First-principles data

CuZn2AlS4 (I-4, tetragonal) | HSE06 hybrid DFT | calculated least direct gap: 3.05 eV
YInTe2 (R-3m, rhombohedral) | r2SCAN meta-GGA | bulk modulus: 32 GPa
tritin tetroxide (Sn3O4) (P42/mbc, tetragonal) | r2SCAN meta-GGA (remark: without LO-TO splitting) | top optical phonon: 622 cm⁻¹ [experimental value: Sn3O4 (monoclinic, P21/c): highest zone-centre phonon = 700 cm⁻¹ (film, 295 K, Raman)]
wolframite-type MgWO4 (P2/c) | r2SCAN meta-GGA | lattice thermal conductivity in its best direction at 300 K by the Boltzmann equation in r2SCAN: 10.28 W/(m K) | rise in the lattice thermal conductivity in r2SCAN at 300 K with one isotope of each element: 0.99 %
LiMgAlMo3O12(11-26) surface (R-3, rhombohedral) | r2SCAN meta-GGA (remark: perhaps lowered by a distortion) | surface energy: 0.54 J/m²
Hf4MoIr3 (Im-3m), (211) surface | r2SCAN meta-GGA | surface energy: 2.40 J/m²
ordered Sr0.5Ca0.5Al2 (F-43m, cubic) | r2SCAN meta-GGA | energy of formation: -0.31 eV per atom
FeCo2B (Pnma) | DFT (PBEsol) | mean spin polarisation of a current that phonons alone scatter: 87 % | largest spin polarisation along any direction of a current that phonons alone scatter: 91 % | size of the mean spin polarisation of a current that phonons alone scatter: 87 % | phonon-limited resistivity at 300 K along the best direction: 24.59 μΩ cm
Zr2TiC3 (P-3m1) | r2SCAN meta-GGA | phonon-limited resistivity at 300 K along the best direction in r2SCAN, with any correction for spin-orbit coupling: 16.32 μΩ cm
TaIr8(301) surface (I4/mmm, tetragonal) | r2SCAN meta-GGA | surface energy: 2.59 J/m²
Nb3SBr6Cl (P3m1, trigonal) | r²SCAN+rVV10 | energy of formation: -1.25 eV per atom
dysprosium tantalate (DyTaO4) (C2/c, monoclinic) | HSE06 hybrid DFT (remark: 4f moments left out) | net moment: 0.00 μB per atom
silicon disulfide (SiS2) (P21/c, monoclinic), (100)-oriented surface | r²SCAN+rVV10 | surface energy: 0.12 J/m²
CuCd2GaS4 (I-4, tetragonal) | HSE06 hybrid DFT | net moment: 0.00 μB per atom
calcium-ferrite-type CaGa2O4 (Pnma), (100) surface | r²SCAN+rVV10 | surface energy: 1.55 J/m²
NaCl-type yttrium monosulfide | r²SCAN+rVV10 | net moment: 0.00 μB per atom